Q: What does r²SCANh give for wurtzite-derived β-copper gallium oxide?
A: The calculated Eg^dir is 1.20 eV, the mass per unit volume is 5.81 g/cm^3 and the decomposition energy (negative if stable) is 162 meV per atom.
In the lab, it shows a band gap of 1.47 eV (powder, diffuse reflectance absorption edge). In the lab, CuGaO2 (R-3m) shows a density of 6.034 g/cm³ (X-ray).

Task: estimate the r2SCAN result for TaOF3 (space group Cmcm).
Answer: average volume per atom 13.3 Å^3/atom

Q: What does PBE give for A15 tantalum (NM calculation)?
A: The average volume per atom is 18.7 Å^3/atom.
Experimentally, Ta (P-421m) has a volume of 18.34 Å³/atom (diffraction).

Task: estimate the r2SCAN result for TiVSe2 (space group P-3m1).
Answer: mass per unit volume 5.75 g/cm^3, cohesive energy 4.73 eV per atom and density of states at the Fermi energy 0.11 per eV per atom

Task: estimate the DD-r²SCANH with spin-orbit coupling result for TlLi3O2 (space group R-3m).
Answer: calculated energy band gap 2.73 eV

Task: estimate the r²SCAN+rVV10 result for UO3 (space group P-1).
Answer: modulus of elasticity in shear 42.2 GPa and elastic modulus (E) 104 GPa

Q: What does PBE give for KCs2Cl (space group P4/nmm)?
A: The mass per unit volume is 1.69 g/cm^3, the decomposition energy (negative if stable) is 74 meV per atom, the cohesive energy is 1.87 eV per atom and the density of states at the Fermi energy is 0.58 per eV per atom.

Q: What does r²SCAN+rVV10 give for InBiTl2O4 (space group C2/c)?
A: The mass per unit volume is 8.87 g/cm^3 and the cohesive energy is 3.91 eV per atom.

Task: estimate the PBE result for Na2LaIO6 (space group P21).
Answer: average volume per atom 13.9 Å^3/atom

Q: What does PBE give for Au3La3Sb4 (space group I-43d) (compare: elements)?
A: The PBE-optimized volume is 26.84 Å^3/atom and the GGA-PBE formation energy E_form is -0.963 eV per atom.

Task: estimate the PBE result for CaSe2 (space group Pnnm).
Answer: average volume per atom 29.7 Å^3/atom

Q: What does HSE06 give for beta-strontium cyanamide (space group R-3m)?
A: The calculated Eg^dir is 5.36 eV.

Q: What does r²SCAN+rVV10 give for NbNaS2 (space group P63/mmc)?
A: The mass per unit volume is 4.25 g/cm^3, the decomposition energy (negative if stable) is 5 meV per atom and the cohesive energy is 4.96 eV per atom.

Task: estimate the r2SCAN result for Zr2Ni9Ir (space group P-4m2).
Answer: mass per unit volume 10.05 g/cm^3, decomposition energy (negative if stable) 0 meV per atom, cohesive energy 5.37 eV per atom and density of states at the Fermi energy 0.59 per eV per atom

Task: estimate the r²SCAN+rVV10 result for ferric hydroxide (space group Pm).
Answer: average volume per atom 7.7 Å^3/atom

Q: What does r2SCAN give for AgSr4PSe2 (space group Cmmm)?
A: The magnetic moment is 0.00 μ_B/atom.

Q: What does r2SCAN give for NaGe2 (space group I41/amd)?
A: The mass per unit volume is 3.88 g/cm^3, the cohesive energy is 2.92 eV per atom and the density of states at the Fermi energy is 0.333 per eV per atom.

Q: What does HSE06 give for Ta2Hf3O11 (space group Pnna)?
A: The calculated energy band gap is 4.85 eV.

Task: estimate the a test of r²SCAN+U+rVV10's magnetic order (no splitting calculated) result for V2F5 (space group C2).
Answer: average altermagnetic spin splitting (HSE06) 0.000 eV

Q: What does r²SCAN+U give for Sr4Sn3VO12 (space group P1)?
A: The average volume per atom is 12.9 Å^3/atom.

Task: estimate the r²SCAN+U result for Mn3FeO4F4 (space group C2).
Answer: mass per unit volume 4.62 g/cm^3 and decomposition energy (negative if stable) 21 meV per atom

Q: What does r2SCAN give for brannerite-type magnesium metavanadate?
A: The mass per unit volume is 3.65 g/cm^3 and the cohesive energy is 5.78 eV per atom.

Q: What does r²SCAN+rVV10 give for Rb2Al2Se3S (space group P1)?
A: The calculated energy band gap is 3.37 eV.

Task: estimate the r²SCAN+rVV10 result for NbNS (space group Pmmn).
Answer: average volume per atom 17.3 Å^3/atom

Task: estimate the PBE linear response result for L12 Ni3Mn (space group Pm-3m) (transition: Curie).
Answer: Curie-Weiss temperature from linear response 1040 K

Q: What does PBE give for IrHfSi (space group P213)?
A: The magnetic moment is 0.00 μ_B/atom.

Q: What does r²SCAN+D4 give for Mo3B2Se9 (space group P-62m)?
A: The magnetic moment is 0.00 μ_B/atom.

Task: estimate the r2SCAN result for BaO (space group P-6m2).
Answer: average volume per atom 20.5 Å^3/atom

Task: estimate the r2SCAN result for PbWS2 (space group P63/mmc).
Answer: formation energy per atom -0.56 eV per atom

Q: What does HSE06 give for LiBe2BO3F2 (space group C2)?
A: The calculated energy band gap is 7.47 eV.

Task: estimate the a learned potential, on a structure that the potential relaxed and DFT didn't result for Ag3GdLi6 (space group Imma).
Answer: volume of the MLFF-optimized structure without DFT optimization 18.47 Å^3/atom, ΔEf with both energy and relaxation from an ML potential instead of DFT -0.060 eV per atom and MLIP energy above competing phases (MLIP-relaxed structure, no DFT relaxation) 60 meV per atom

Q: What does r²SCAN+U give for FeMoO5P (space group C2/c)?
A: The maximum altermagnetic splitting ΔE_max is 0.65 eV and the average AM spin splitting is 0.133 eV.